## LuZnSn2 (space group P4/nmm), (100) surface, 6.4 Å film
r2SCAN+SOC results
surface energy: 0.98 J/m2

## Cs3AuGe4 (space group Pmmn), (100) surface, 14.2 Å thick layer
r2SCAN+D3(BJ) results
electron affinity: 1.67 eV

## Cr3CN (space group Cmcm)
PBEsol results
lattice constant a: 2.753 Å
lattice constant b: 9.114 Å
lattice constant c: 6.817 Å
density: 7.068 g/cm³
mean distance to the nearest neighbour: 1.950 Å
mean distance from Cr to its 4 nearest neighbours: 1.995 Å

## TaSn2Se6 (space group C2/m), free-standing 2D crystal, 2-layer slab
r²SCAN results
work function: 5.34 eV

## gasparite-(La) (LaAsO4), neutral point defect V(O) (site 4 of 4), supercell size: 24 atoms, reference: pure elements
HSE06 results
defect formation energy: 2.47 eV

## Sc2Zn2Al (space group P4/mbm), (100) surface, 6.7 Å thick layer
AM05 results
remark: doubtful: it includes the strain energy of another functional's geometry
surface energy: 1.72 J/m2

## Mg3Al13 (space group Amm2)
r²SCAN results
lattice constant a: 8.133 Å
lattice constant b: 8.175 Å
lattice constant c: 8.169 Å

## BaTeSe (space group Imm2), (010) surface, 11.0 Å thick layer
PET-MAD-S 1.6 (machine-learned potential) results
surface energy: 0.38 J/m2

## Ti3Mo2Ni (space group P4/mmm), neutral point defect V(Ni), 24 atoms/cell
r²SCAN results
density of states within about 0.4 eV of the Fermi level: 1.154 states/eV per atom

## La2PdZn (space group P21/m), (110) surface, 10.6 Å thick layer
PBEsol results
density of states within about 0.2 eV of the Fermi level: 1.083 states/eV per atom

## MgRhCo2C (space group Pmmm), point defect Li(Mg), 1 in every 6 substituted
r²SCAN results
substitution energy: 0.71 eV

## InAt3 (space group C2/m), free-standing 2D crystal, 1-layer slab
LDA results
hole mass (harmonic mean over directions): 0.504 m_e

## SnHfGe2O7 (space group C2), neutral point defect V(Ge), 33 atoms/cell
GW (G₀W₀@r2SCAN) results
theoretical widest gap near the Fermi level: 3.931 eV
theoretical gap between filled and empty levels: 3.931 eV

## MnPt3 (space group P63/mmc), (0001) surface, 11.2 Å thick layer
PBEsol+DMFT results
largest lasting moment of a d shell in the paramagnet: 4.088 μB
largest instantaneous moment of a d shell: 4.169 μB

## BaMo2WSe3 (space group P21/m)
vdW-DF-cx results
remark: doubtful: it includes the strain energy of another functional's geometry
energy of mixing from BaMo3Se3 and BaW3Se3 in the P63/m structure: -1.338 meV/atom

## Cu2STe (space group I-42d)
WC results
remark: doubtful: it includes the strain energy of another functional's geometry
energy of formation: -0.12 eV/atom

## Ta3Nb3Pt2 (space group R32)
r²SCAN results
density of states within about 0.2 eV of the Fermi level: 1.096 states/eV per atom

## Mg3Y3Pt2Al (space group P-62m), (10-10) surface, 19.3 Å thick layer
mBEEF results
remark: doubtful
density of states within about 0.2 eV of the Fermi level: 0.706 states/eV per atom

## TeSe2, Cl substituting for Se in a sheet, 1 in 24
LDA results
remark: doubtful
work function: 4.90 eV

## Ba2SrCl6 (space group P-62m)
DD-r2SCANH results
theoretical widest gap near the Fermi level: 7.273 eV
theoretical gap between filled and empty levels: 7.273 eV

## YIr2O6, (11-20) film, about 10 Å thick (on the ordered crystal's own axes)
r²SCAN results
remark: not the ground state
net moment: 0.11 μB/atom

## AgTaCl6 (space group R-3), neutral Cl interstitial, 32-atom cell
r²SCAN results
largest shift of a host atom: 1.224 Å

## Cd2OS (space group Cmc21), (110) surface, 10.5 Å thick layer
r²SCAN results
remark: doubtful: the cells may differ in a second way, such as a distortion that only some of them made, so their differences needn't come from the stated change
surface energy: 0.66 J/m2

## Ag3Te2 (space group P-421m), (001) surface, 15.4 Å thick layer
PET-OMAD-S (machine-learned potential) results
surface energy: 0.27 J/m2

## Cd3S2Se (space group Fdd2)
r²SCAN results
lattice constant a: 8.432 Å
lattice constant b: 25.30 Å
lattice constant c: 11.92 Å

## Fe7Ga3 (space group P-1), Zn substituting for Ga (next to 12 Fe), 1 in 9
HSE06 results
density of states within about 0.4 eV of the Fermi level: 0.370 states/eV per atom
spin polarisation near the Fermi level: -36.05 %
net spin moment of the cell: 56.19 μB
largest spin moment on one atom: 2.911 μB

## BaTiS4 (space group C2/c), (001) surface, 11.1 Å thick layer
HSE06 results
theoretical smallest direct gap: 2.428 eV

## NiYb, (010) slab, thickness of about 10 Å, with substitution of the outermost Ni by Cu
HISS results
remark: doubtful: this k-mesh is coarse for a metal
work function: 3.06 eV

## Sr4CaZn (space group P4/mmm), (101) surface, 11.5 Å thick layer
HSE06 results
theoretical band gap: 0.00 eV

## AgAlS2 (space group P3m1)
LDA results
median energy of the optical transitions: 5.182 eV

## Sc3As2S (space group P-3m1), (10-10) surface, 6.5 Å film
HSE06 results
density of states within about 0.2 eV of the Fermi level: 0.704 states/eV per atom

## scheelite-type CaMoO4 (space group I41/a)
mBJ results
theoretical widest gap near the Fermi level: 4.284 eV
theoretical gap between filled and empty levels: 4.284 eV
experiment: band gap 4.76 eV (single crystal, optical absorption edge)